crystal  space group  case  theory  remark  result  experiment
K2Hg3F8  C2/m  -  r2SCAN  -  average volume per atom 19.3 Å^3/atom  -
Li2In5  P4/mbm  -  r2SCAN  -  resistivity ρ at 300 K 20.4 micro-ohm cm  -
CoNi6Al  Fm-3m  -  r2SCAN  -  net spin moment 0.67 μ_B/atom  -
Rh3SnB  Pm-3m  -  r2SCAN  -  theoretical density 10.47 g/cm3; E_coh 5.55 eV per atom; density of states at the Fermi energy 0.30 per eV per atom  -
O3-NaTiO2  -  -  r²SCAN+DMFT at 600 K, paramagnetic, with an assumed rate for phonons  with mostly assumed scattering  DMFT resistivity at 600 K 98 micro-ohm cm  -
Sc2SeS2  Immm  carriers: holes  full matrix elements in PBEsol, on HSE06's bands  -  hole mobility calculated with full matrix elements 120 cm2/V·s  -
Na12LiTl6  R-3  -  r²SCAN+rVV10  -  heat of formation -0.11 eV per atom  -
Tm2RuSn2  C2/m  -  Meep, on r²SCAN+rVV10  -  wire-grid polarizer extinction ratio at 193 nm 20.6 dB; WGP transmittance at 193 nm 30 %  -
Y8C3O  R-3m  -  isotropic Eliashberg theory in r²SCAN  -  isotropic Migdal–Eliashberg critical temperature 0.0 K  -
BaDy2PdO5  P4/mbm  -  HSE06  4f levels left out  computed band-gap energy 4.01 eV  -
Ga5As3S3  Pmm2  -  HSE06  -  computed E_g (direct) 1.75 eV  -
Ag3In2  P-3m1  (20-21) surface  r2SCAN  -  work function 4.20 eV  -
LiZn2GaSe4  I-42m  -  ensemble Monte Carlo (on r²SCAN's valleys corrected by HSE06)  -  relative decrease in electron velocity between the peak-velocity field and twice that field 36 %; electron peak velocity v_peak 1.59 10⁷ cm/s; applied field needed to bring electrons to 90% of their highest drift velocity 35 kV/cm; electron drift mobility in the field direction from Monte Carlo simulation 540 cm2/V·s; electric field at peak electron drift velocity 46 kV/cm; average electron energy at 100 kV/cm 0.652 eV  -
Mn3Al2B2  Cmmm  -  r²SCAN+DMFT at 600 K with a fixed double counting, paramagnetic, with an assumed rate for phonons  -  DMFT resistivity at 600 K 161 micro-ohm cm  -
Zr3ZnN  Cmcm  -  r2SCAN  -  shear modulus 85 GPa; elastic modulus (E) 211 GPa  -
MgZnS2  Pmn21  -  r²SCAN+rVV10, harmonic  -  one-dimensional root-mean-square displacement of zinc at 298 K from r2SCAN 0.108 Å  -
Mg2ZnP2  P3m1  -  r2SCAN  -  heat of formation -0.64 eV per atom  -
LiSr3SbO6  R-3c  -  r²SCAN+rVV10  -  average volume per atom 13.9 Å^3/atom  -
BiCo2O6  P-31m  -  r2SCAN  -  electron mean free path–resistivity product λρ_0 24.7 10⁻¹⁶ Ω m²; ρλ along the best axis 15.3 10⁻¹⁶ Ω m²; ρ_0λ along the worst transport axis 35.7 10⁻¹⁶ Ω m²; degree of current spin polarization (negative when minority-spin dominated) 10 %  -
Ba4Nb2O9  P63/m  (0001) face  r2SCAN  -  IP 3.40 eV  -
graphite (carbon)  P63/mmc  -  r²SCAN+rVV10  -  shear modulus 121 GPa; elastic modulus (E) 291 GPa  shear modulus = 9.7 GPa (graphite, polycrystal, 298 K, isotropic graphite, extrapolated to zero porosity), Young's modulus = 1000 GPa (graphite, single crystal, whisker, tensile modulus along whisker axis)
ZrNb3In2C2  P3m1  (0001) face  r2SCAN  -  specific surface energy 1.87 J/m²  -
CuScSe2  C2/m  bands: hse06, direction: fastest, kelvin: 300, field: 20, length: 50, deformation: 0.5  ensemble Monte Carlo (on r²SCAN's valleys corrected by HSE06, with an input set by hand)  with an input chosen by hand, with imaginary phonons left out, with couplings borrowed from higher states  electron peak velocity v_peak 0.75 10⁷ cm/s; applied field needed to bring electrons to 90% of their highest drift velocity 140 kV/cm; electron drift velocity v_d at E = 20 kV/cm 0.138 10⁷ cm/s; average electron energy at 20 kV/cm 0.043 eV; average electron velocity over the first 50 nm at 20 kV/cm 0.13 10⁷ cm/s; electron drift mobility in the field direction from Monte Carlo simulation 72 cm2/V·s  -
Y4GaN3  P63/mmc  -  r2SCAN  -  shear modulus 84 GPa; elastic modulus (E) 206 GPa  -
BaMn2O4  P21/c  -  r²SCAN+U  -  max. atomic moment 3.23 μB; magnetisation μ_0M 0.00 T; ferromagnetic stabilization energy relative to the lowest competing magnetic order -79 meV per magnetic atom  -
La2Cu2Hg  Cmmm  -  r2SCAN  -  average volume per atom 24.0 Å^3/atom  -
IGZO (ZnInGaO4)  R3m  -  r2SCAN  -  theoretical density 6.40 g/cm3; E_compound − E_competing phases 22 meV/atom; E_coh 4.46 eV per atom  ZnInGaO4 (amorphous): density = 5.9 g/cm³ (film, X-ray reflectivity)
Nb2Se  C2/m  wavelength: 555, thickness: 200  PBEsol  -  minimum plasma frequency over polarization directions 2.23 eV; plasma frequency anisotropy ω_p,mid/ω_p,max along the principal axes 0.86; R(555 nm) 54 %; negative of the ratio of the real to the imaginary part of the permittivity at 555 nm 0.00; lightness index L* 78.5; color coordinate a* 0.00  -
HgCd2O3  C2/m  (100) surface  r2SCAN  -  specific surface energy 0.59 J/m²  -
scheelite-type lead tungsten oxide  -  -  r²SCANh  -  computed E_g (direct) 4.51 eV; theoretical density 8.40 g/cm3; E_compound − E_competing phases -65 meV/atom  optical gap = 4.3 eV (exciton peak from polarized reflectivity), density = 8.23 g/cm³ (tetragonal)
Sc5MgIn3  P63/mcm  (11-22) face  PBEsol  -  work function 3.86 eV  -
Ra5Nb4O15  P-3m1  -  a fit to the RPA's screening (on r²SCAN's bands)  -  screening parameter 1.42 Å⁻¹  -